First-principles data

PBE+D3(BJ) predicts that W2Ti2S3Se5 in No. 156 has an enthalpy of formation of -0.88 eV/atom.
DFT-HSE06 predicts that GaAl2N3 in No. 156 (P3m1 order with 17% unlike pairs) has a computed band gap of 4.46 eV. In experiments on GaAl2N3 (alloy, P63mc), the band gap is 4.87 eV (film, optical transmittance and reflectance).
PBE+U predicts that Au2CrF6 in P42/mnm has a lattice parameter along the a axis of 5.076 Å and a cell length c of 10.69 Å.
DFT-PBEsol gives rhombohedral NdOF in R-3m (-3% biaxial strain in the (0001) plane) a V/N of 13.9 Å³ per atom. When unstrained NdOF (R-3m) is measured, the volume is 14.74 Å³/atom (diffraction).
optB88-vdW predicts that tetragonal tin(II) oxide has a V/N of 19.6 Å³ per atom. In the lab, it shows a volume of 18.13 Å³/atom (296 K, diffraction).
r2SCAN+D4 gives α-beryllium dichloride a V/N of 22.0 Å³ per atom. In experiments on BeCl2 (Ibam), the volume is 22.58 Å³/atom (diffraction).
DFT (LDA) predicts that Pb3Sn2MgS6 in No. 99 (at 0.5 GPa) has a V/N of 22.9 Å³ per atom.
PBE+D3(BJ) predicts that Ge3Si3N8 in No. 6 (+2.4% biaxial strain in the (100) plane) has a m_e* of 0.37 m_e.